Compound & System & Functional & Calculated band-gap energy [eV] & lab value \\
\hline
wurtzite ZnO & +4.5% shear strain between [11-20] and [0001] & GW (G₀W₀@PBE) & 2.05 & unstrained ZnO (P63mc): band gap 3.4 eV \\